Computed values

When Cu2HgSnSe4 (Pmm2) is calculated with DFT-HSE06, the calculated E_g is 0.00 eV. Measurements on Cu2HgSnSe4 (stannite, I-42m) find a band gap of 0.17 eV (300 K, direct).
When tetragonal InTe2Tl (biaxially strained by -1% in the (100) plane) is calculated with DFT-PBEsol, the elastic strain energy is 1.198 meV per atom and the mean biaxial stress (tension positive) is -0.603 GPa.
When CuPo2Rb2 (Ibam) (biaxially strained by +1% in the (001) plane) is calculated with DFT-PBEsol, the electronic density of states near the Fermi level (within about 0.2 eV) is 0.852 states/eV per atom, the elastic strain energy is 0.691 meV per atom and the mean biaxial stress (tension positive) is 0.319 GPa.
When Ni3RuV2 (P4/mmm) is calculated with PET-OMat-S (machine-learned potential), the volume per atom is 12.1 Å³/atom.
We ran r²SCAN+D4 on C4H12Al2B12Cl12 (P21/c) and found that its volume per atom is 15.4 Å³/atom. When it is measured, the volume is 15.47 Å³/atom (100 K, diffraction).
We ran PET-OMat-S (machine-learned potential) on Hf3CdC (Cmcm) (remark: without LO-TO splitting) and found that its highest phonon wavenumber at q = 0 (without LO–TO splitting) is 586 1/cm.
We ran DFT-HSE06 on BGaIn2NP3 (P1) (biaxially strained by +2% in the (010) plane) and found that its calculated smallest valence-to-conduction band gap at the same k-point is 0.760 eV, its elastic strain energy is 8.634 meV per atom and its mean biaxial stress (tension positive) is 3.874 GPa.
We ran DFT-PBEsol on MnPtAu2 (P4/mmm) (remark: not the ground state) and found that its net magnetization is 1.20 μ_B/atom.
When C2Gd (C2/c) is calculated with r²SCAN+SOC, the calculated E_g is 0.00 eV.
When Ti5WV4 (P4/mmm) (at 4 GPa) is calculated with MACE-MPA-0 (machine-learned potential), the K_0 is 134 GPa.
When BeHg4S2Se4Zn (Cm) is calculated with DFT-r2SCAN, the CBM effective mass is 0.07 m_0.
We ran LAK on cubic Laves phase Co2Ta and found that its net magnetization is 1.20 μ_B/atom.
When AgZrP2 (P4/nmm) is calculated with DFT-PBEsol, the volume per atom is 16.4 Å³/atom.
When Cl3CoLi (Cmc2_1) (FM state) is calculated with r²SCAN+D3(BJ), the unit-cell edge length a is 3.648 Å, the unit-cell edge length b is 19.06 Å, the c-axis length is 6.048 Å, the crystallographic density D_x is 2.720 g/cm3 and the average nearest-neighbor distance is 2.282 Å.
We ran SOGGA on Al2Fe6O (Fm-3m) (magnetic moments in a 120° arrangement) and found that its largest local spin magnetic moment μ_spin is 0.958 μ_B and its total energy with respect to the ferromagnetically initialised state is 39.21 meV per Fe atom.
We ran rigid-ion Morse (force field) on Li14Mn2O9 (P-3) (biaxially strained by +3% in the (0001) plane) and found that its elastic strain energy is 7.338 meV per atom and its mean biaxial stress (tension positive) is 3.900 GPa.